DFT results

When Al3PAsSb (Cm) is calculated with HSE06, the calculated bandgap is 1.50 eV. When SrIr2P2 (P3221) is calculated with HSE06, the calculated bandgap is 0.68 eV. We ran DD-RSH-CAM on As1 Ge1 Se1 (C2/m) and found that its calculated bandgap is 1.08 eV. When Mg2Lu3In (P-3m1) is calculated with r2SCAN+D3(BJ)-ATM, the calculated bandgap is 0.00 eV. When Au1 Na3 O1 (Pm-3m) (under biaxial strain of +3% in the (001) plane, other dimensions fixed) is calculated with HSE06, the calculated bandgap is 1.76 eV. When As1 Mo1 N1 (Cmc2_1) is calculated with HSE06, the calculated bandgap is 0.00 eV. When As3 B4 Ga1 P1 Sb1 (P1) is calculated with B1WC, the calculated bandgap is 1.66 eV. We ran PBEsol on Co4 Zn1 Zr3 (R-3m) and found that its calculated bandgap is 0.00 eV. When niobium monoxide (Pm-3m) ((110) plane strained biaxially by +3%) is calculated with HSE06, the calculated bandgap is 0.00 eV. Experimentally, unstrained NbO (Pm-3m) has a band gap of 0 eV (a metal, no gap). We ran r2SCAN on Ag2 Hf3 Pd1 (P4/mmm) and found that its calculated bandgap is 0.00 eV. We ran evGW0@r2SCAN on B2 Ba1 S6 Si1 (P1) and found that its calculated bandgap is 4.34 eV. When BaSb2Al2O7 (R32) (+2.4% uniaxial strain along [11-20], other dimensions held) is calculated with HSE06, the calculated bandgap is 4.50 eV. We ran HSE06 on TiHfGaAl (Pmmm) and found that its calculated bandgap is 0.00 eV. We ran HSE06 on Ag1 Al2 Ti1 (P4mm) and found that its calculated bandgap is 0.00 eV. We ran ωB97X on Al2 As2 Ga1 P1 (P3m1) ((0001) plane strained biaxially by +1.2%) and found that its calculated bandgap is 6.39 eV. When Ba1 Cu1 Ga1 Sn2 (I4mm) (at the lattice parameters of BaPtGaSn2) is calculated with PBEsol, the calculated bandgap is 0.00 eV.